First-principles data

arsenic (Cmce); optB86b-vdW; cell volume per atom 22.9 Å^3/atom [experimental value: volume 22.43 Å³/atom (diffraction)]
Bi₂Sr₂Zn (Ibam), +1.2% [001] uniaxial strain; PBE+D3; cell volume per atom 34.2 Å^3/atom
barium silicofluoride (P2/m); PBE; cell volume per atom 14.4 Å^3/atom [experimental value: BaSiF6 (R-3m): volume 13.08 Å³/atom (diffraction)]
CsCl-type RhTi; MACE-MPA-0 (machine-learned potential); cell volume per atom 15.0 Å^3/atom [experimental value: RhTi (P4/mmm): volume 14.95 Å³/atom (diffraction)]
Zn2SSe (P3m1); PBE+U; cell volume per atom 21.5 Å^3/atom
silicon(IV) oxide (C222₁), biaxial ε∥ = -2%, (001) plane; non-SCC DFTB (tight binding); cell volume per atom 13.4 Å^3/atom [experimental value: unstrained SiO2 (C2221): volume 15.08 Å³/atom (diffraction)]
CuLa₂S₆Ti (Fm3̄m); SevenNet-0 (machine-learned potential); cell volume per atom 20.3 Å^3/atom
cubic strontium titanium oxide (Pm3̄m), -1.5% [001] uniaxial strain; rigid-ion Morse (force field); cell volume per atom 12.0 Å^3/atom [experimental value: unstrained SrTiO3 (Pm-3m): volume 11.85 Å³/atom (diffraction)]
ordered AlP₀.₅As₀.₅ (Cm), biaxial ε∥ = -0.8%, (001) plane; GFN1-xTB (tight binding); cell volume per atom 21.2 Å^3/atom
MgZn5O6 (P3m1), -1.5% uniaxial strain along [1-100]; PET-OMat-S+D3(BJ) (machine-learned potential); cell volume per atom 12.0 Å^3/atom
ordered Ba₀.₅Sr₀.₅TiO₃ (P4/mmm), biaxial ε∥ = +0.75%, (100) plane; PET-OMat-S (machine-learned potential); cell volume per atom 12.8 Å^3/atom
Co3InN (Pm-3m), no spin; PBEsol; cell volume per atom 10.8 Å^3/atom
beta-quartz germanium oxide, under an applied pressure of 8 GPa; rigid-ion Morse (force field); cell volume per atom 16.0 Å^3/atom [experimental value: GeO2 (P42/mnm) at ambient pressure: volume 9.23 Å³/atom (diffraction)]
Ge₂S₅Sc₂ (P3̄m1); rVV10; cell volume per atom 21.4 Å^3/atom
CdZnSn2Sb4 (C2); MACE-MPA-0 (machine-learned potential); cell volume per atom 34.1 Å^3/atom
Cu₃GaNi₃Ta (Pmmm); AM05; cell volume per atom 12.0 Å^3/atom
In7AlN8 (Pm), +0.5% biaxial strain in the (001) plane; r2SCAN; cell volume per atom 15.0 Å^3/atom
B2 nickel monoaluminide, biaxial ε∥ = +1.6%, (111) plane; LDA; cell volume per atom 11.7 Å^3/atom [experimental value: unstrained NiAl (Pm-3m): volume 11.96 Å³/atom (diffraction)]
body-centered cubic elemental magnesium; PET-OMat-S (machine-learned potential); cell volume per atom 22.6 Å^3/atom [experimental value: Mg (P63/mmc): volume 23.79 Å³/atom (diffraction)]
ordered Ga₀.₅Al₀.₅As₀.₅Sb₀.₅ (P3m1), +1.6% [0001] uniaxial strain; PBE; cell volume per atom 27.0 Å^3/atom
CdGa₂GeN₄ (I4̄), biaxial ε∥ = +0.75%, (001) plane; PBEsol; cell volume per atom 12.3 Å^3/atom
Fe₂GeTi₃ (Fd3̄m); PBE; cell volume per atom 14.1 Å^3/atom
C₂Co₁₃TmY₂ (P6/mmm); PBE; cell volume per atom 12.6 Å^3/atom
Pb₆SSe₃Te₂ (Pm), -3% [001] uniaxial strain; GFN1-xTB (tight binding); cell volume per atom 26.9 Å^3/atom